DFT results

Crystal; Space group; Case; Theory; Remark; Result; observed
PtNiRuTa; No. 47; -; GGA-PBEsol; -; "mean density of states in a window of roughly ±0.2 eV centred on EF 0.770 states/eV per atom; average Fermi velocity 2.838 10⁵ m/s"; -
andalusite (Al₂SiO₅); -; under an applied pressure of 16 GPa; HSE; -; "reflectivity at 589 nm 5.115 %; refractive index at 589 nm 1.585; imaginary part of the refractive index at 589 nm 0.000; refractive index at 193 nm 1.685; imaginary part of the refractive index at 193 nm 0.000"; Al2SiO5 (andalusite, Pnnm) at ambient pressure: refractive index = 1.63 (at 589 nm, birefringent)
Ti8MnWCo2; C2/m; -; r²SCAN; -; "a 8.614 Å; lattice constant b 8.637 Å; unit cell dimension c 5.213 Å; ρ 6.942 g/cc; average distance from each atom to its closest neighbor 2.570 Å; β (conventional cell) 114.2 degrees"; -
PtTa; No. 221; -; OFR2; -; heat of formation -0.3 eV per atom; -
ZnNb₅; No. 123; cell parameters taken from Zr₅Zn; MS-PBEl; doubtful: a control may not isolate what it is meant to, or may not be quite as described; mean density of states in a window of roughly ±0.2 eV centred on EF 1.389 states/eV per atom; -
W₇Ta; No. 71; -; rev-vdW-DF2; -; volume per atom 16 Å^3/atom; -
Zn₄P₆N₁₂S; No. 217; ε_[111] = -3%, uniaxial; HSE; -; calculated direct gap Eg,dir 5.950 eV; -
Ag3AsO4; R3c; -0.5% uniaxial strain along [11-20]; GGA-PBEsol; -; volume per atom 14 Å^3/atom; unstrained Ag3AsO4 (P-43n): volume = 14.31 Å³/atom (diffraction)
Mg₂SrBaSi₂; No. 99; ε_[100] = -3.6%, uniaxial; AM05; -; mean density of states in a window of roughly ±0.2 eV centred on EF 0.110 states/eV per atom; -
C2H4N2O2; P21/c; at 6 GPa; HLE17; doubtful; mh* (harmonic average over directions) 2.893 m_e; -
stibnite Sb₂S₃; -; strained +2.25% in shear between [001] and [010]; HSE06+D3; -; calculated VBM–CBM gap 1.9 eV; unstrained Sb2S3 (orthorhombic, Pnma): band gap = 1.72 eV (298 K, direct)
Co2In3Ni2; R3m; -; SevenNet-l3i5 (machine-learned potential); -; "C11 73.95 GPa; C12 81.41 GPa; C13 85.59 GPa; C33 162.0 GPa; C44 10.83 GPa"; -
CsHP2MoO9; P21/c; -; DD-r2SCANH+SOC; -; calculated VBM–CBM gap 6.9 eV; -
Nb₄TiC₄; No. 87; ε_[110] = +1%, uniaxial; TPSS; -; mean density of states in a window of roughly ±0.2 eV centred on EF 0.477 states/eV per atom; -
VTiGe₄; No. 22; under biaxial strain of +2.4% in the (001) plane, other dimensions fixed; GGA-PBEsol; -; calculated VBM–CBM gap 0.0 eV; -
BiInTe; No. 62; -; HSE; -; calculated direct gap Eg,dir 0.716 eV; -
MnVLaP₂; No. 119; -; r²SCAN; doubtful; magnetic moment 0.2 Bohr magnetons per atom; -
C16H6Cl2N4; P21/c; at 1 GPa; PET-OMAD-S+D3(BJ) (machine-learned potential); -; lowest zone-center optical phonon frequency (negative if imaginary) 21.68 cm⁻¹; -
PtRh₆; No. 12; ε_[010] = +0.8%, uniaxial; GGA-PBEsol; -; volume per atom 14 Å^3/atom; -
Zr₂I₄BrCl; No. 6; under an applied pressure of 3 GPa; vdW-DF-C09; -; mean density of states in a window of roughly ±0.2 eV centred on EF 0.395 states/eV per atom; -
AlCuCo₂; No. 123; cell parameters taken from Ru₂CuAl; PET-OMat-S (machine-learned potential); -; bulk modulus B0 80 GPa; -
MgFr₄P₂; No. 166; -; PET-MAD-S 1.6 (machine-learned potential); -; "C44 4.93 GPa; ν_VRH 0.353; vL (polycrystal) 2.096 km s⁻¹; transverse acoustic velocity vT in polycrystalline form 1.000 km s⁻¹; Debye temperature from elastic constants 92.87 K"; -
Zn₂Ag₂Pb₃P₄; No. 164; -; vdW-DF-cx; -; calculated VBM–CBM gap 0.0 eV; -
Ga₄Cu₃PdY₂; No. 115; -; PBEsol+DMFT; -; "maximum long-time d-shell magnetic moment in the paramagnetic phase 0.018 Bohr magnetons; maximum equal-time d-shell moment 0.737 Bohr magnetons; QP mass enhancement 1.003"; -
CClN; R3m; -; HSE06+BSE; -; "binding energy E_bind of the lowest momentum-direct exciton 3.843 eV; energy of the first bright exciton 4.657 eV; index of refraction at 589 nm (excitons included) 1.706"; -
BiAc₂Li₄Rb₂Sb₃; No. 8; -; r2SCAN+D3(BJ)-ATM; -; calculated direct gap Eg,dir 1.100 eV; -
thortveitite-type Lu₂Si₂O₇; -; strained +1.12% in shear between [001] and [010]; GGA-PBEsol; -; conduction-band effective mass 0.46 m_e; -
CdI2-type SiS₂; -; under an applied pressure of 2 GPa; rev-vdW-DF2; -; calculated direct gap Eg,dir 1.964 eV; -
HfTaGe; P4/nmm; at 2.5 GPa; r²SCAN; -; volume per atom 18 Å^3/atom; -
CuCN; No. 183; +1.2% biaxial strain parallel to (112̄0); SCAN+rVV10; -; volume per atom 15 Å^3/atom; -
SnCoSm; No. 129; -; GGA-PBEsol; -; "mean density of states in a window of roughly ±0.2 eV centred on EF 4.904 states/eV per atom; spin polarisation in the vicinity of the Fermi level 84.81 %; maximum site-projected spin moment 5.454 Bohr magnetons"; -
MgHgS2; Cm; +2% biaxial strain in the (001) plane; HSE; -; calculated VBM–CBM gap 2.0 eV; -